First-principles data

Calculations on Mn$_2$Ni$_4$PbGa [R$\bar{3}$m] with MACE-MPA-0 (machine-learned potential) yield a volume of 13.8 Å³/atom.
With GGA-PBE, we obtain for Pt$_5$GaP [P4/mmm] a density of states within about 0.2 eV of the Fermi level of 0.161 states/eV per atom.
Calculations on NaAu3O2 [P-3m1] with MACE-MPA-0 (machine-learned potential) yield a volume of 22.5 Å³/atom.
Calculations on CdFeO$_2$ [P4/mmm] with GGA-PBE (remark: doubtful: it includes the strain energy of another functional's geometry) yield an energy of formation of -0.74 eV/atom.
Calculations on PbSiGe$_2$ [P$\bar{4}$m2] with PET-OMat-S (machine-learned potential) yield a bulk modulus of 48 GPa.
Calculations on Sr2PbSnO6 [C2/m] (+1.5% biaxial strain in the (001) plane) with HSE06@PBE yield a computed smallest direct gap of 1.768 eV.
Calculations on rock-salt PbSe [Fm-3m] with r²SCAN yield a volume of 29.5 Å³/atom. In experiments on PbSe (Fm-3m), the volume is 28.67 Å³/atom (298 K, diffraction).
With GGA-PBE, we obtain for C$_3$Si$_3$N$_8$ [R3] a computed band gap of 1.87 eV.
With SevenNet-0 (machine-learned potential), we obtain for MgZn$_6$O$_7$ [Cm] ((001) biaxial strain, ε = +1.5%) a volume of 12.5 Å³/atom.
Calculations on GeSi$_2$O$_6$ [C222] with PET-MAD-S 1.6+D3(BJ) (machine-learned potential) (remark: without LO-TO splitting) yield a top optical phonon of 1157 cm-1.
With BLYP, we obtain for Cs$_3$ScCl$_6$ [Fm$\bar{3}$m] (remark: doubtful) a hole mass (harmonic mean over directions) of 4.029 m_e.
Calculations on HfSiC$_2$ [Pm] with PET-MAD-S 1.6 (machine-learned potential) yield a volume of 12.4 Å³/atom.
With GGA-PBE, we obtain for HfNbSiGe [Pmm2] (on the lattice of HfVSiGe) a density of states within about 0.2 eV of the Fermi level of 0.480 states/eV per atom.
Calculations on MnTc$_2$VO$_8$ [Cmcm] with PBE+U yield an energy of formation of -2.09 eV/atom.
With SevenNet-0 (machine-learned potential), we obtain for SnSi$_5$C$_6$ [C2] ((100) biaxial strain, ε = +1.6%) a volume of 11.6 Å³/atom.
With PET-OMat-S+D3(BJ) (machine-learned potential), we obtain for WMoSe4 [P-6m2] a volume of 19.9 Å³/atom.
Calculations on a sheet of WMoS$_2$Se$_2$ with GGA-PBE yield a lattice constant a of 3.253 Å, a lattice constant b of 5.622 Å, a mean distance to the nearest neighbour of 2.456 Å and a height between the outermost atoms of 3.454 Å.
With DFT-LDA, we obtain for α-Ge a shear modulus (Hill average) of 55.22 GPa, a Young's modulus (Hill average) of 132.2 GPa, an elastic constant C11 of 127.9 GPa, an elastic constant C12 of 45.16 GPa and an elastic constant C44 of 67.01 GPa. In experiments on it, the shear modulus is 55 GPa (polycrystal, 298 K), the Young's modulus is 132 GPa, the C11 is 128.4 GPa (single crystal), the C12 is 48.2 GPa (diamond, 298 K) and the C44 is 67 GPa (cubic, single crystal, 298 K, adiabatic).
With LAK, we obtain for diamond cubic Si [Fd-3m] (remark: without LO-TO splitting) a top optical phonon of 518 cm-1. As measured, it has a highest zone-centre phonon of 520 cm⁻¹ (Raman scattering).
With GGA-PBEsol, we obtain for SiO$_2$ [C2/c] a volume of 15.1 Å³/atom. When it is measured, the volume is 17.22 Å³/atom (diffraction).
Calculations on Bi$_2$FeAlO$_6$ [R$\bar{3}$] ((0001) biaxial strain, ε = +2%) with HSE yield a largest spin moment on one atom of 4.217 μB.
With GGA-PBE, we obtain for Cu3In2AlO6 [C2/m] (+1.5% uniaxial strain along [001]) a lattice constant a of 14.88 Å, a lattice constant b of 3.170 Å, a lattice constant c of 6.917 Å, a density of 5.830 g/cm³, a mean distance to the nearest neighbour of 1.926 Å and a shortest distance from In to its first shell of neighbours of 2.184 Å.
Calculations on AgCd$_2$AlTe$_4$ [Pm] with HSE yield a computed band gap of 1.05 eV.
Calculations on spinel CdAl$_2$O$_4$ (under uniaxial strain of -1.6% in the [001] direction) with GGA-PBEsol (remark: without LO-TO splitting) yield a top optical phonon of 766 cm-1.
With vdW-DF-cx, we obtain for ordered WS$_{1.5}$Se$_{0.5}$ [P3m1] (remark: doubtful: it includes the strain energy of another functional's geometry) an energy of formation of -0.73 eV/atom.
With r²SCAN, we obtain for Sb [Im-3m] an elastic constant C44 of 28.13 GPa, a Poisson's ratio (Hill average) of 0.320, a longitudinal speed of sound in a polycrystal of 3.648 km/s, a transverse speed of sound in a polycrystal of 1.877 km/s and an elastic Debye temperature of 209.1 K. When Sb (R-3m) is measured, the transverse speed of sound is 1800 m/s (295 K). When Sb (rhombohedral, R-3m) is measured, the Debye temperature is 200 K (298 K, calorimetric). When Sb (α-As type, R-3m) is measured, the Poisson's ratio is 0.25 and the longitudinal speed of sound is 3140 m/s.
With GGA-PBE, we obtain for Tm$_2$CoB$_2$ [Pnma] a volume of 16.1 Å³/atom.
Calculations on Ta$_2$CSi [Pmc2$_1$] with r2SCAN+SOC yield a density of states within about 0.2 eV of the Fermi level of 0.282 states/eV per atom.
Calculations on CoPdGe2 [P21] with DFT-LDA yield a volume of 13.5 Å³/atom.
With GGA-PBEsol, we obtain for AlIn$_3$NSb$_3$ [R3m] (remark: doubtful: the cell is unstable against strain in DFT) an elastic constant C11 of 76.97 GPa, an elastic constant C12 of 51.08 GPa, an elastic constant C13 of 34.34 GPa, an elastic constant C33 of 94.15 GPa and an elastic constant C44 of -13.08 GPa.
Calculations on ThCr2Si2-type LaCo$_2$Si$_2$ with GGA-PBE (remark: without LO-TO splitting) yield a top optical phonon of 370 cm-1.
Calculations on HfSi$_3$O$_8$ [Cmmm] with GGA-PBE yield a density of 5.882 g/cm³, a mean distance to the nearest neighbour of 1.825 Å, a lattice constant a of 6.083 Å, a lattice constant b of 6.333 Å, a lattice constant c of 5.727 Å and a mean distance from the Hf site to its 6 nearest neighbours of 2.034 Å.